Simulation summary

Q: What does r2SCAN+D3(BJ) give for a $\mathrm{v_{O}}^{0}$ center (site 3 of 8) in monoclinic HfTi$_{2}$VO$_{8}$ (Cm) (36-atom cell, from the pure elements) (remark: doubtful: it includes the strain energy of another functional's geometry)?
A: The defect formation energy is 5.0 eV.

Task: estimate the HSE03+SOC result for the (010) surface of AuAsTe (Cm) (10.0 Å film).
Answer: work function 4.8 eV

Q: What does HSE06 give for the tetragonal Fe$_{2}$Co$_{3}$Pt$_{5}$(110) surface (P4/mmm) (5.7 Å film) (remark: doubtful: the cells may be in different spin or electronic states, so their differences needn't come from the stated change)?
A: The net moment is 1.6 μB/atom.

Task: estimate the PBEsol result for a neutral Cu-on-S antisite (next to 2 Cu, 1 Ga and 1 Mn) in CuMnGaS3 (P1) (36-atom cell).
Answer: theoretical widest gap near the Fermi level 0.386 eV and theoretical gap between filled and empty levels 0.386 eV

Q: What does PBEsol give for a $\mathrm{Fe_{Ta}}$ center (14-fold site) in tetragonal Ta$_{2}$Se (P4/nmm) (1 in 16)?
A: The density of states within about 0.4 eV of the Fermi level is 0.634 states/eV per atom, the spin polarisation near the Fermi level is 2.08 %, the net spin moment of the cell is 2.857 μB and the largest spin moment on one atom is 2.447 μB.

Task: estimate the optB88-vdW result for a $\mathrm{W_{Cr}}$ center in C11b Cr$_{2}$Al (I4/mmm) (1 in 18).
Answer: density of states within about 0.4 eV of the Fermi level 0.786 states/eV per atom

Q: What does PBEsol give for Si substituting for Ga (7-fold site) in Ba4Ga2O (P21/m) (1 in 8)?
A: The density of states within about 0.4 eV of the Fermi level is 0.738 states/eV per atom.

In experiments on Cu3Nb2O8 (P-1), the ordered moment is 0.69 μB (triclinic, polar helicoidal magnetic phase, powder, for Cu, 1.6 K).
Q: What does AK13 give for Cu3Nb2O8 (P-1) (remark: not the ground state)?
A: The largest spin moment on one atom is 0.644 μB.

Q: What does r²SCAN give for a neutral V-on-Y antisite in scheelite-type YVO4 (I41/a) (24-atom cell) (remark: doubtful: differences from other cells or methods may come from unequal k-meshes, smearings or other settings)?
A: The largest spin moment on one atom is 1.601 μB.

Task: estimate the PBEsol result for Sr2Ag3GaSn4 (P-4m2).
Answer: volume 25 Å³/atom

Q: What does PBEsol+DMFT give for a $\mathrm{Mo_{In}}^{0}$ center in orthorhombic In$_{2}$SnMoO$_{8}$ (Cmmm) (24-atom cell)?
A: The largest lasting moment of a d shell in the paramagnet is 0.858 μB and the largest instantaneous moment of a d shell is 1.659 μB.

Task: estimate the HSE06 result for BeSiP2 (Pmn21).
Answer: hole mass (harmonic mean over directions) 0.447 m_e